Compound, Space group, System, Functional, Remark, Result, experimental value
TiBi2FeO6, R3, "neutral Va_O defect (4-fold site), 30-atom cell", r²SCAN, -, net spin magnetic moment per cell 12 Bohr magnetons; maximum local spin moment 3.489 Bohr magnetons, -
Li4CuBr5, R3m, -, EV93, -, calculated widest band gap in the vicinity of the Fermi level 2.095 eV; calculated gap between the highest occupied and lowest unoccupied levels 2.095 eV, -
Ca2Ir4ZnGa3, P-4m2, "neutral H_i defect, 40-atom cell, from the pure elements", PET-MAD-S 1.6 (machine-learned potential), -, E_form -0.23 eV, -
Zr6MnSi2, P-62m, -, HSE, -, heat of formation -0.29 eV/atom, -
Ti2Sn, Cmcm, -, r²SCAN, -, cell volume per atom 18.3 Å3/atom, Ti2Sn (P63/mmc): volume = 17.81 Å³/atom (diffraction)
Ti2TaSi6, C222, "(001) surface plane, 6.5 Å film", GGA-PBEsol, -, average DOS within approximately ±0.2 eV of the Fermi level 0.977 states/eV per atom, -
ZrNb3N4, P-6m2, "(11-20) surface, 4.5 Å film", HSE, -, calculated band gap 0.00 eV, -
In5Ga3Te4Se4, P3m1, "P_Se defect (site 2 of 4), 1 in 12", r2SCAN+D3(BJ), "doubtful: the moment doesn't fit the electron count, so bands are partly filled on this k-mesh", net spin magnetic moment per cell 0.556 Bohr magnetons; maximum local spin moment 0.138 Bohr magnetons, -